Q: What does r2SCAN+rVV10 give for SiO2 (101) (P4_12_12) with a Zr2N2S (0001) overlayer?
A: The shortest distance across is 1.71 Å and the interface dipole is -2.78 eV.

Q: What does r2SCAN meta-GGA give for rock salt NbC?
A: The volume is 11.3 Å³ per atom.
When it is measured, the volume is 11.16 Å³/atom (diffraction).

Task: estimate the r2SCAN with HSE06 band edges result for a MoSi2/ZnTe (001) stack (remark: this method failed a lab check: a barrier's change between two contacts on one III–V crystal; this method failed a lab check: a barrier's change between two nitrides or other such compounds on Si or Ge).
Answer: electron barrier 1.13 eV and hole barrier 0.830 eV

Q: What does r2SCAN+rVV10 with HSE06 band edges give for an Au (111)/SnNb2O6 (100) stack (remark: this method failed a lab check: a barrier's change between two metals on one substrate)?
A: The electron barrier is 0.913 eV and the hole barrier is 1.57 eV.

Q: What does r2SCAN+rVV10 with HSE06 band edges give for P4/nmm BiOCl(001) on Pm-3m SrTiO3(100)?
A: The valence offset (film less substrate) is -1.90 eV and the conduction offset (film less substrate) is -1.87 eV.

Task: estimate the r2SCAN+rVV10 with HSE06 band edges result for KMgF3 (110) on top of ScAlN2 (110) [wurtzite (10-10)].
Answer: valence offset (film less substrate) -5.70 eV and conduction offset (film less substrate) -0.108 eV

Task: estimate the r2SCAN+rVV10 with HSE06 band edges result for WSe2 (0001) on top of TlInSe2 (110).
Answer: valence offset (film less substrate) -0.507 eV and conduction offset (film less substrate) -0.0401 eV

Task: estimate the r2SCAN meta-GGA result for Pr2BiO2 [I4/mmm].
Answer: volume 23.1 Å³ per atom

Q: What does r2SCAN+rVV10 give for a CaFI/SnSe2 van der Waals heterostructure?
A: The binding energy is 10.5 meV/Å², the spacing is 3.69 Å and the interface dipole is -0.0722 eV.

Task: estimate the r2SCAN+rVV10 result for Rb2CaH4 (001) with a ScRh3 (100) overlayer.
Answer: shortest distance across 1.78 Å and interface dipole 4.14 eV

Task: estimate the r2SCAN+rVV10 result for Ag2GeTe3 [Imm2].
Answer: volume 30.8 Å³ per atom

Task: estimate the r2SCAN+rVV10 with HSE06 band edges result for GeSb2Te4 (0001) on top of monoclinic BiVO4 (010).
Answer: valence offset (film less substrate) 2.78 eV and conduction offset (film less substrate) -0.133 eV

Task: estimate the r2SCAN+rVV10 result for SrTiO3 (110) with a Cu2SnS3 (010) overlayer.
Answer: work of separation 1.20 J/m², shortest distance across 2.14 Å and interface dipole 1.12 eV

Task: estimate the r2SCAN meta-GGA result for Ti2Ni2Si3 [Cmcm].
Answer: density 5.31 g/cm³, energy above competing phases 87 meV/atom, cohesive energy 5.34 eV/atom and states at Fermi level 0.52 per eV per atom

Q: What does r2SCAN+rVV10 give for PdGa (111) with an Y2C (0001) overlayer?
A: The work of separation is 3.31 J/m², the shortest distance across is 2.89 Å and the contact potential is -0.346 eV.

Task: estimate the r2SCAN+rVV10 with HSE06 band edges result for Fd-3m Bi2Ir2O7(110) on F-43m CdSe(110) (remark: this method failed a lab check: a barrier's change between two metals on one substrate).
Answer: electron barrier 0.378 eV and hole barrier 1.01 eV

Task: estimate the r2SCAN+rVV10 with HSE06 band edges result for I-42m Cu2CdSnTe4(001) on P63/m Ba4Ta2O9(10-12).
Answer: valence offset (film less substrate) 2.38 eV and conduction offset (film less substrate) -2.70 eV

Q: What does r2SCAN+rVV10 with HSE06 band edges give for Pm-3m YbIn(111) on R-3m MgB9N(0001) (remark: this method failed a lab check: a barrier's change between two metals on one substrate)?
A: The electron barrier is 0.788 eV and the hole barrier is 1.57 eV.

Q: What does r2SCAN+rVV10 give for c-BN (110) with an Y3TaO7 (010) overlayer?
A: The work of separation is 1.21 J/m², the shortest distance across is 1.40 Å and the interface dipole is -0.620 eV.

Q: What does HSE06 + spin-orbit coupling give for In0.125Ga0.875Sb/Al0.4375Ga0.5625Sb on GaSb(001)?
A: The electron barrier from the first layer into the second is 0.429 eV, the hole barrier from the first layer into the second is 0.238 eV, the calculated first layer's gap is 0.453 eV and the calculated second layer's gap is 1.12 eV.

Task: estimate the r2SCAN+rVV10 result for LiF (100) with a Tl (10-10) overlayer.
Answer: shortest distance across 3.00 Å and interface dipole 0.501 eV

Task: estimate the HSE06 + spin-orbit coupling result for the In0.4375Al0.5625As–InAs heterointerface on a (001) InP substrate.
Answer: electron barrier from the first layer into the second -0.781 eV, hole barrier from the first layer into the second -0.429 eV, calculated first layer's gap 1.53 eV and calculated second layer's gap 0.319 eV

Q: What does r2SCAN meta-GGA give for the (110) face of ordered Mg0.5Hg0.5Se [I-42d]?
A: The ionization potential is 6.08 eV.

Task: estimate the r2SCAN+rVV10 with HSE06 band edges result for F-43m InP(100) on Pbam PbZrO3(001).
Answer: valence offset (film less substrate) 1.08 eV and conduction offset (film less substrate) -1.07 eV